Calculated properties

formula, symmetry, system, method, remark, result, experimental value
CrFe2Ni5, I4/mmm, "-3% biaxial strain in the (001) plane, other dimensions held", SCAN+rVV10, -, magnetization M 1.26 μ_B/atom, -
paramelaconite (Cu4O3), -, -2.4% (110) biaxial strain, DFT-PBEsol, doubtful, average volume per atom 11.7 Å³/atom, unstrained Cu4O3 (I41/amd): volume 12.09 Å³/atom (diffraction)
C3TiW2Zr, Cm, -, DFT-PBEsol, -, electronic DOS in a window of about ±0.2 eV centered on the Fermi energy 0.381 states/eV per atom, -
Hg2Pb3S5, C2/m, -, mBJ, -, hole effective mass (harmonic mean over directions) 0.579 m_0, -